DFT results

## MgPdAl [Amm2]
r2SCAN meta-GGA results
mass density: 5.17 g/cm^3
formation energy with respect to competing phases: 127 meV atom⁻¹
E_coh: 3.67 eV atom⁻¹
DOS at the Fermi level: 0.37 per eV per atom

## PtCr2O8 [C2/m]
r2SCAN+D4 results
net magnetic moment μ: 0.00 μB per atom

## beta-tungsten monoboride, single iridium impurity atom
r2SCAN meta-GGA results
iridium heat of solution: 1.01 eV
enthalpy of solution of Ir at saturation: 1.41 eV
misfit volume of Ir: 0.3 Å^3

## Hf2Se3S3 [Pm]
r2SCAN+D4 results
net magnetic moment μ: 0.00 μB per atom

## wurtzite cadmium monosulfide (10-10)
r2SCAN meta-GGA results
VBM depth below vacuum: 6.20 eV
expt.: CdS (P63mc): ionisation energy = 7.26 eV (photoemission)

## PbGaO2 [R-3m]
r2SCAN meta-GGA results
E_form: -1.47 eV atom⁻¹

## SmRh3Ge2 [Imma]
r2SCAN meta-GGA results
K_0: 167 GPa

## chalcopyrite BeSnAs2 (114) [I-42d]
r2SCAN meta-GGA results
remark: may be polar
surface energy: 0.92 J/m^2

## BaTm2O4 [Cmcm], zinc substituting for thulium
r2SCAN, against HSE06's band edges results
remark: 4f levels left out
acceptor level above the VBM: 1.16 eV
depth of the deepest CTL from the closest band edge: 1.16 eV

## TaIr [Pmma]
r2SCAN meta-GGA results
net magnetic moment μ: 0.00 μB per atom

## Cd8Si8Sb15P [C2]
HSEsol results
mass density: 5.39 g/cm^3
formation energy with respect to competing phases: 68 meV atom⁻¹

## Hf2VTe2 [I4/mmm], nonmagnetic calculation
r2SCAN+rVV10 results
mass density: 9.55 g/cm^3
E_coh: 5.24 eV atom⁻¹
DOS at the Fermi level: 0.565 per eV per atom

## NaHf4N5 [Immm], (010) surface
r2SCAN meta-GGA results
hydrogen adsorption energy calculated with the r²SCAN functional: -0.45 eV

## BaCaFeN2 (11-1) [C2/m]
r2SCAN meta-GGA results
surface energy: 0.65 J/m^2

## Ag2ZnSiSeS3 [Cm]
evGW0 results
calculated bandgap: 2.38 eV

## Cu2CdGeTe2S2 [Pmn2_1]
HSE06 with spin-orbit coupling results
E_g,dir − E_g (HSE06+SOC): 0.00 eV
SOC-induced band gap narrowing (HSE06): 0.10 eV

## Ti2SiAsTe2 [P-4m2]
r2SCAN meta-GGA results
net magnetic moment μ: 0.00 μB per atom

## scandium digermanide (010) [Cmcm]
r2SCAN meta-GGA results
surface energy: 1.28 J/m^2

## ferberite (ferrous tungstate), face: (0 1 0), u: Fe 0
r2SCAN+U with 0 eV on Fe results
overpotential for water oxidation to O₂: 0.62 V
reaction free energy of the OH* → O* step: 1.85 eV
free energy of adsorption ΔG_ads of OH: 0.30 eV

## Hg2BeTe3 [Imm2], neutral mercury monovacancy, Hg-rich regime
r2SCAN+rVV10 results
formation energy: 0.92 eV

## farringtonite Mg3(PO4)2 [P21/c]
HSE06 hybrid DFT results
calculated bandgap: 7.09 eV

## Tb5NiPb3 (10-12) [P6_3/mcm], nonmagnetic calculation
r2SCAN meta-GGA results
WF: 3.47 eV

## FeSiB (150) [Cmcm]
r2SCAN meta-GGA results
surface energy: 0.86 J/m^2

## Cu2MnTe2 [F-43m]
r2SCAN+rVV10 results
net magnetic moment μ: 0.00 μB per atom